Calculated properties

| compound | symmetry | method | result | measured |
|---|---|---|---|---|
| AuSbTe | C2/m | r2SCAN+D4 | average volume per atom 26.0 Å3/atom | - |
| TiNiP8 | P-31c | DFT-r2SCAN | largest site-resolved magnetic moment 0.43 μB; magnetic polarization J 0.00 T; spin polarization ratio at the Fermi energy (absolute value) 0.0 %; FM stabilisation energy against the most favourable competing order -4.8 meV per magnetic atom | - |
| LiNb3O8 | P2_1/c | DFT-HSE06 | static k value 34.8 | static permittivity = 34 |
| o-CsCu5S3 | - | DFT-r2SCAN | degree of cancellation of the positive CTE contribution by negative thermal expansion (NTE) modes at T = 300 K, calculated with r2SCAN 0.0 % | - |
| antiperovskite Y3TlC | - | DFT-r2SCAN | average volume per atom 23.7 Å3/atom | - |
| TlSc2Ga3O9 | P63cm | DFT-r2SCAN | B0 182 GPa | - |
| Be2PtSe3 | P-3m1 | DFT-r2SCAN | density ρ 6.62 g/cm^3; signed distance to the hull of all other phases (positive above) 217 meV per atom; E_coh per atom 4.02 eV per atom; D(EF) 0.36 per eV per atom | - |
| TiNb2 | I4/mmm | DFT-r2SCAN | magnetic moment 0.00 μ_B/atom | - |
| BiSCl | Pnma | r2SCAN+rVV10 | average volume per atom 26.8 Å3/atom | volume = 25.33 Å³/atom (diffraction) |
| Be2AlCN | R3m | DFT-r2SCAN | density ρ 2.85 g/cm^3; E_coh per atom 5.48 eV per atom | - |
| LiZr2N2Br2 | R-3m | rev-vdW-DF2 | density ρ 5.16 g/cm^3; signed distance to the hull of all other phases (positive above) 177 meV per atom; D(EF) 0.38 per eV per atom | - |
| Ra2AuTl | Amm2 | DFT-r2SCAN | E_f -0.48 eV per atom | - |
| Cs2NaInCl6 | Fm-3m | DD-RSH-CAM with spin-orbit coupling | calculated band gap Eg 6.69 eV | optical gap = 4.9 eV (powder, UV-vis absorption) |
| KTlWO4 | P-1 | r2SCAN+rVV10, under hydrostatic pressure | bulk modulus K under hydrostatic loading 19 GPa | - |
| UHfZr2N4 | R3m | DFT-r2SCAN | average volume per atom 12.6 Å3/atom | - |
| TlCuSe | P4/nmm | DFT-HSE06 | calculated band gap Eg 0.54 eV | TlCuSe (P4/nmm): band gap = 0.56 eV (polycrystal, doped, Arrhenius fit of Hall carrier density) |